The (201) surface of CoGa (space group P21) was studied in DFT (r2SCAN), where its surface energy equals 1.62 J/m2.

When Bi4Se3 (R-3m) is measured, the volume is 30.08 Å³/atom (diffraction). Within optB86b-vdW, laitakarite (Bi4Se3) is found to have a volume of 30.5 Å³/atom.

Within Meep, on r2SCAN+rVV10, Sc4CoTe (space group Pnma) (gap: HSE06, wavelength: 365, period: 100, width: 30, height: 150) is found to have a wire-grid extinction ratio at 365 nm of 25.0 dB and a wire-grid transmittance at 365 nm of 65 %.

Mo3W2Si3 (space group Ibam) was studied in DFT (r2SCAN) (remark: metallic, and in good metals electrons carry most of the heat), where its Debye mean of the sound speeds equals 3.93 km/s, its highest sound speed in any direction equals 6.75 km/s, its lowest sound speed in any direction equals 3.27 km/s, its acoustic impedance of a polycrystal equals 69.7 MRayl and its least lattice thermal conductivity at 300 K by Cahill's model equals 1.08 W/(m K).

Dy2BC (space group C2/m) was studied in r2SCAN, with independent particles, where its film's extinction coefficient k at 193 nm equals 1.41, its film's refractive index n at 193 nm equals 1.81 and its thickness for an optical density of 3 at 193 nm equals 76 nm.

GdFe2Si2 (space group I4/mmm) was studied in DFT (r2SCAN), where its largest atomic moment equals 7.08 μB, its magnetisation equals 1.79 T, its size of the spin polarisation at Fermi level equals 22 % and its lead of parallel spins over the best other order equals 11 meV per magnetic atom.

InZn2AgS4 (space group I-42m) was studied in DFT (r2SCAN), where its formation energy equals -0.76 eV/atom.

BeZn3S4 (space group R3m) was studied in evGW0 from r2SCAN, where its least direct gap by evGW0 equals 4.38 eV.